First-principles data

Within GFN1-xTB (tight binding), ordered Hf₀.₂₅Ti₀.₇₅N in Cmmm (+0.75% [100]/[010] shear strain) is found to have an energy relative to the unstrained cell of 0.185 meV/atom and a shear stress of 0.834 GPa.

CuGaOSe in P3m1 was studied in GGA-PBE, where its density of states within about 0.2 eV of the Fermi level equals 0.401 states/eV per atom.

Ba₂Si₆Sr in P-3m1 was studied in GGA-PBEsol, where its density of states within about 0.2 eV of the Fermi level equals 0.311 states/eV per atom.

Within r²SCAN+SOC, GaGe in I-4m2 (remark: doubtful: it includes the strain energy of another functional's geometry) is found to have a formation energy of 0.24 eV per atom.

In₄SSe₂Te in P3m1 was studied in PBE+D3(BJ) (remark: doubtful), where its lattice constant c equals 16.74 Å.

ordered Zn₀.₂₅Cd₀.₇₅S in Cm was studied in Stillinger-Weber (force field), where its volume equals 23.5 Å³ per atom.

Ge₂SeSn₄Te₅ in P3m1 ((0001) plane strained biaxially by -3%) was studied in GGA-PBE, where its lattice constant a equals 4.237 Å, its lattice constant c equals 22.94 Å, its density equals 6.223 g/cm³, its mean distance to the nearest neighbour equals 2.933 Å, its shortest distance from Sn to its first shell of neighbours equals 2.857 Å and its longest distance from Sn to its first shell of neighbours equals 3.386 Å.

AlFeO₆Y₂ in Fm-3m (lattice fixed to that of La₂FeAlO₆) was studied in GGA-PBE, where its net magnetic moment equals 0.50 μB per atom.

Within GGA-PBEsol, GeN₄Si₂ in Pm (external pressure of 10 GPa) is found to have a calculated smallest direct gap of 4.042 eV.

CCr₂Fe₂ in P4/mmm (ε_[001] = -1%, uniaxial) was studied in GGA-PBE (remark: doubtful), where its mean transverse strain equals 0.146 %.

Within LDA, ordered Sn₀.₁₂₅Si₀.₈₇₅ in P-43m (ε_[110] = +1.5%, uniaxial) (remark: without LO-TO splitting) is found to have a highest zone-center phonon frequency of 489 cm⁻¹.

Within PET-OMAD-S (machine-learned potential), CN₃Nb₂Ti₂ in Pmmm is found to have a volume of 10.1 Å³ per atom.

ordered Hf₀.₂₅Ti₀.₇₅ in P-6m2 was studied in GGA-PBE, where its calculated band gap equals 0.00 eV.

Within GGA-PBEsol, CuPt₇ in Fm-3m is found to have a formation energy of -0.07 eV per atom.

Cu in Cmcm was studied in AM05 (remark: doubtful: it includes the strain energy of another functional's geometry), where its energy relative to the P63/mmc structure equals 163.8 meV/atom.

copper(I) bromide-V (external pressure of 4 GPa) was studied in GGA-PBEsol, where its volume equals 18.4 Å³ per atom. As measured, CuBr (F-43m) at ambient pressure has a volume of 23.09 Å³/atom (diffraction).